DFT (r2SCAN) predicts that ScCr6Ge6 in Amm2, No. 38 (remark: without LO-TO splitting) has a highest optical phonon frequency at Γ of 342 cm^-1.
r2SCAN+rVV10 predicts that K2NbCl6 in P4/mnc, No. 128 (remark: without LO-TO splitting) has a highest optical phonon frequency at Γ of 340 cm^-1.
r2SCAN+U gives Rb3VF6 in C2/m, No. 12 (remark: without LO-TO splitting) a highest optical phonon frequency at Γ of 521 cm^-1.
r2SCAN+rVV10 gives BaMgTe2 in Pnma, No. 62 (remark: without LO-TO splitting) a highest optical phonon frequency at Γ of 282 cm^-1.
DFT (r2SCAN) predicts that Mg2GaSbN4 in Pmn21, No. 31 (remark: without LO-TO splitting) has a highest optical phonon frequency at Γ of 710 cm^-1.
r2SCAN+U gives CrZrF6 in I4/mmm, No. 139 (remark: has imaginary modes; without LO-TO splitting) a highest optical phonon frequency at Γ of 646 cm^-1.
r2SCAN+rVV10 predicts that Ba3LaInSe6 in R-3c, No. 167 (remark: without LO-TO splitting) has a highest optical phonon frequency at Γ of 183 cm^-1.
r2SCAN+U predicts that La2MgNiO6 in R-3 (remark: without LO-TO splitting) has a highest optical phonon frequency at Γ of 702 cm^-1.
DFT (r2SCAN) predicts that LiGaSi2O6 in C2/c (remark: without LO-TO splitting) has a highest optical phonon frequency at Γ of 1113 cm^-1.
r2SCAN+rVV10 gives Sr2ZnSbP in P21/m, No. 11 (remark: without LO-TO splitting) a highest optical phonon frequency at Γ of 373 cm^-1.
r2SCAN+U gives NiCoFeO4 in Imma (remark: without LO-TO splitting) a highest optical phonon frequency at Γ of 704 cm^-1.
DFT (r2SCAN) gives RbGeB3O7 in Pna21, No. 33 (remark: without LO-TO splitting) a highest optical phonon frequency at Γ of 1494 cm^-1.
DFT (r2SCAN) gives LaP5O14 in P21/c, No. 14 (remark: without LO-TO splitting) a highest optical phonon frequency at Γ of 1380 cm^-1.
DFT (r2SCAN) predicts that Cr2VS4 in Cm, No. 8 (remark: without LO-TO splitting) has a highest optical phonon frequency at Γ of 376 cm^-1.
DFT (r2SCAN) gives CaO in P63/mmc, No. 194 (remark: without LO-TO splitting) a highest optical phonon frequency at Γ of 571 cm^-1. Experimentally, CaO (Fm-3m) has a highest zone-centre phonon of 311 cm⁻¹.
r2SCAN+rVV10 predicts that KH7C3O3 in C2/m, No. 12 (remark: without LO-TO splitting) has a highest optical phonon frequency at Γ of 2948 cm^-1.